Calculated properties

With r²SCAN, we obtain for HfZnGeSi in P4/nmm an average volume per atom of 16 Å^3/atom. With HSE06, we obtain for normal spinel magnesium aluminum oxide a magnetization M of 0.0 μ_B/atom. With GGA-PBEsol, we obtain for rhombohedral MgZrN2 (magnesium zirconium nitride) in R-3m an electron Fröhlich coupling constant α of 0.78, a Fröhlich polaron binding energy for electrons of 60.5 meV, a clamped-ion dielectric constant ε_∞ for polaron modeling of 8.83, a static dielectric constant used in the polaron calculation of 48.3 and an average energy of the polar LO modes of 76 meV. Calculations on Mg2SnO4 in Pbam with r²SCAN yield a DOS effective mass of electrons m_de of 0.333 m0, an electron effective mass in the lightest direction of 0.313 m0, an electron effective mass in the heaviest direction of 0.393 m0, an energy separation to the next conduction band at the CBM of 2.16 eV, a density of states effective mass of holes m_dh of 2.473 m0 and a minimum eigenvalue of the hole effective-mass tensor of 1.103 m0. Calculations on tetragonal AsCuSiZr in P4/nmm (pair: As Si) with a learned potential, in random cells that it relaxed and DFT didn't yield a MLIP ordering energy of 40 meV per atom. With GGA-PBEsol, we obtain for tetragonal CaTc2P2 (calcium technetium phosphide) in I4/mmm a charge-current spin polarization P_j (majority spin positive) of 0.0 %. With GGA-PBEsol, we obtain for YAgCd in P-62m a magnetization M of 0.0 μ_B/atom. Calculations on tetragonal Cu3Te2 (copper telluride) in P4mm with r²SCAN+rVV10 yield a formation enthalpy of 0.0 eV atom⁻¹. Calculations on monoclinic SrMgTaN3 (strontium magnesium tantalum nitride) in Cc with r²SCAN yield a magnetization M of 0.0 μ_B/atom. With r²SCAN, we obtain for cubic Li-Mg-Pt compound Li2MgPt in F-43m a mean absorption cross section per unit volume of a small sphere in water at wavelengths from 700 to 1350 nm of 3.4 μm² per μm³ and a mean absorption cross section per unit volume of a small sphere in water at wavelengths from 400 to 700 nm of 25.5 μm² per μm³. With GGA-PBEsol, we obtain for tetragonal SrMg2As2 (strontium magnesium arsenide) in I4/mmm a calculated density of 4.00 g/cm^3. Calculations on tetragonal LiAlSi (lithium aluminum silicide) in P4/nmm with GGA-PBEsol yield a computed band-gap energy of 0.0 eV. When LaVO4 (P21/c) is measured, the bulk modulus is 106 GPa (equation of state). With r²SCAN, we obtain for monoclinic lanthanum vanadate (LaVO4) in P21/c an incompressibility of 105 GPa. With r²SCAN, we obtain for tetragonal BeMgO4Si in I-4 a formation enthalpy of -3.0 eV atom⁻¹. Calculations on monoclinic LaCd2I7 (lanthanum cadmium iodide) in C2/m with HSE06+D3 yield a magnetization M of 0.0 μ_B/atom. With r²SCAN, we obtain for triclinic KHgSnF6 (potassium mercury tin fluoride) in P-1 (remark: without LO-TO splitting) an ω_max(Γ) of 593 cm⁻¹. Experimentally, LiInTe2 (tetragonal, I-42d) has a band gap of 1.5 eV (direct). Calculations on LiInTe2 in I41/amd with r²SCAN+rVV10 yield a computed band-gap energy of 0.0 eV. Calculations on orthorhombic AsHPd in Imma with GGA-PBEsol yield an electron-phonon-coupling-weighted log-average phonon energy of 20.8 meV, a clean-limit London penetration depth of 40 nm, an intrinsic coherence length ξ_0 of 106 nm, a spread of SC gap Δ(k) over the FS of 138 % and a product λ⟨ω²⟩ of EPC constant and mean square phonon frequency of 1245 meV². Calculations on tetragonal LaIr2Ge2 (lanthanum iridium germanide) in I4/mmm with phonons alone in PBEsol, at 300 K yield a 300 K mean free path of conduction electrons of 9.8 nm. Calculations on tetragonal B2NNi2Sr in I4/mmm with r²SCAN yield a r2SCAN plasma frequency of 4.48 eV, a 300 K resistivity of 8-nm-wide square nanowires calculated with the r²SCAN functional of 48.6 μΩ·cm, an electrical resistivity due to phonon scattering at 77 K, calculated with Ziman's formula and the r2SCAN functional of 3.44 μΩ·cm, a phonon-limited temperature coefficient of resistivity α (300 K) of 0.44 % per K, a Drude momentum relaxation time at T = 300 K calculated with r²SCAN of 6.7 fs and a ratio of the largest to the smallest principal resistivity calculated with r2SCAN of 1.22. With HSE06, we obtain for orthorhombic CuHgAlS3 (copper mercury aluminum sulfide) in Pmm2 a computed minimum direct energy gap of 0.93 eV, a calculated density of 5.10 g/cm^3 and an energy relative to the most stable decomposition products of 52 meV per atom. With r²SCAN, we obtain for SnGeTe2 in R3m a clamped-ion dielectric permittivity ε(∞) of 21.34. Calculations on a (110)-oriented surface of tetragonal SrSnP (strontium tin phosphide) in P4/nmm with r²SCAN yield an electron work function of 3.6 eV. As measured, RhSbTe (pyrite type) has a density of 8.96 g/cm³ (298 K, X-ray density). Calculations on orthorhombic RhSbTe in Pca21 with r²SCAN yield a calculated density of 8.72 g/cm^3, an energy relative to the most stable decomposition products of -64 meV per atom and a crystal binding energy relative to isolated atoms of 3.98 eV atom⁻¹. With r²SCAN, we obtain for rhombohedral Zn3In2Te6 (zinc indium telluride) in R3 an electron effective mass m* of 0.17 m0. With GGA-PBEsol, we obtain for cubic AgSn3P4 (silver tin phosphide) in Pm-3m a calculated density of 6.15 g/cm^3 and a density of states at the Fermi level of 0.36 per eV per atom. With r²SCAN, we obtain for tetragonal MgNb2Si2 (magnesium niobium silicide) in P4/mbm a magnetization M of 0.0 μ_B/atom. With r²SCAN+rVV10, we obtain for tetragonal rubidium tetrabromopalladate (Rb2PdBr4) in P4/mmm a computed Kane energy E_P of the lowest direct interband transition of 0.00 eV. Calculations on monoclinic Cs2Ag3Br7 (cesium silver bromide) in Pm with r²SCAN+rVV10 with independent particles and HSE06's gap, at long wavelengths yield a long-wavelength birefringence in the independent-particle approximation of 0.507 and an independent-particle refractive index in the long-wavelength limit of 2.05. Calculations on LiSbS2 in C2/c with r²SCAN yield a formation enthalpy of -0.8 eV atom⁻¹. Calculations on monoclinic Sr2PbO3 (strontium lead oxide) in C2 with r²SCAN+rVV10 yield a formation enthalpy of -2.4 eV atom⁻¹. With r²SCAN, we obtain for rhombohedral HNaTe in R3m an ε_elec from r2SCAN of 4.20.